According to r2SCAN, NbCoNO [P4/nmm] has a calculated bandgap energy of 0.00 eV.
At the r2SCAN+rVV10 level, Tl₂SnF₂Cl₄ [C2/m] shows a formation energy of -1.68 eV per atom.
At the PET-OMat-S (machine-learned potential) level, Sr₂CoSbO₆ [I4/m] (remark: not the ground state) shows a lowest zone-centre optic mode frequency (negative when imaginary) of -75.61 cm⁻¹.
According to MACE-MPA-0 (machine-learned potential), WCo₄Pt [F4̄3m] has a compression modulus of 266 GPa.
At the PET-OMAD-S (machine-learned potential) level, HfW₂N [P4/nmm] shows a stiffness matrix element C44 of 132.5 GPa, a Poisson's ratio (Voigt–Reuss–Hill average) of 0.284, a polycrystalline longitudinal sound velocity of 5.195 km s⁻¹, a polycrystalline shear wave velocity of 2.854 km s⁻¹ and a Debye temperature from elastic wave velocities of 396.2 K.
At the PET-OMat-S (machine-learned potential) level, LiTiPO [Pmma] shows a compression modulus of 66 GPa.
At the EV93 level, lithium tetrathioantimonate (Li₃SbS₄) [I4/mmm] (at 3 GPa) (remark: doubtful: the average over energy may be far from the value at the Fermi level itself, and can even change the other way) shows a density of states within about 0.2 eV of the Fermi energy of 0.463 states/eV per atom.
According to PBEsol, strontium molybdenum trioxide (SrMoO₃) [Imma] (-1.6% biaxial strain in the (001) plane) has a volume of 12.1 Å3/atom.
At the PET-OMat-S (machine-learned potential) level, Cu₃AsTe₄ [Pm] (remark: without LO-TO splitting) shows a maximum zone-center phonon frequency (no LO-TO splitting) of 192 cm⁻¹.
At the LDA level, Mn2Ga5 [P4/mbm] shows a density of states within about 0.4 eV of the Fermi energy of 0.508 states/eV per atom, a spin polarisation of the electronic states near the Fermi level of -19.97 % and a maximum local spin moment of 1.957 μ_B. Measurements on it find an ordered moment of 1.777 μB (for Mn, neutron diffraction).
According to PBEsol+DMFT, Ti4GeC2P [P-6m2] (-1% uniaxial strain along [11-20]) has a highest long-lived on-site d-electron moment in the paramagnetic (PM) phase of 0.084 μ_B, a max. instantaneous d moment of 1.558 μ_B and an effective mass enhancement of 1.104.
At the EAM (force field) level, CoFe₈Ni₃ [P2/m] shows a lowest zone-centre optic mode frequency (negative when imaginary) of 91.78 cm⁻¹.